DFT results

PBE gives TiVO4 (space group I-4m2) (-1% uniaxial strain along [001]) a theoretical energy gap of 0.0 eV. PBE gives Sb2PAs (space group R3m, No. 160) a theoretical energy gap of 0.0 eV. HSE06 predicts that tungsten tantalum sulfide (WTaS4) (space group P-3m1, No. 164) has a theoretical energy gap of 0.0 eV. HSE06@PBE predicts that CdInGaO4 (space group Imma) has a theoretical energy gap of 2.4 eV. WC predicts that a two-dimensional structure of tungsten molybdenum selenide (WMoSe4) (uniaxially strained in-plane by +2.25%, normal to a shortest lattice vector) has a theoretical energy gap of 1.4 eV. B3LYP predicts that tin oxide (SnO2) (space group P6222, No. 180) has a theoretical energy gap of 3.9 eV. Experimentally, SnO2 (P42/mnm) has a band gap of 3.7 eV (n-type). GW (G₀W₀@PBEsol) gives BN (space group P-6m2, No. 187) (under +2.25% shear between [1-100] and [0001]) a theoretical energy gap of 5.9 eV. In the lab, unstrained BN (P-6m2) shows an optical gap of 6.04 eV (deep-UV cryogenic micro-photoluminescence of the exciton). GW (G₀W₀@PBEsol) predicts that monoclinic ZrO2 (space group P21/c, No. 14) has a theoretical energy gap of 5.2 eV. In experiments on it, the band gap is 5.5 eV. PW91 predicts that hcp Sc (at 6 GPa) has a theoretical energy gap of 0.0 eV. In experiments on Sc (P63/mmc) at ambient pressure, the band gap is 0 eV (a metal, no gap). LDA predicts that Ti2MoCu3 (space group P3m1) has a theoretical energy gap of 0.0 eV. r²SCANh predicts that ZrSnGe2Si2N8 (space group Pm, No. 6) ((010) plane strained biaxially by +3%) has a theoretical energy gap of 2.4 eV. GW (G₀W₀@PBE) gives α-SnSe (under uniaxial strain of +0.75% in the [010] direction) (remark: doubtful: the k-points may have missed a band edge, or a crossing of bands) a theoretical energy gap of 0.9 eV. Experimentally, SnSe (Pnma) has a band gap of 0.92 eV (single crystal, grown by chemical vapour transport).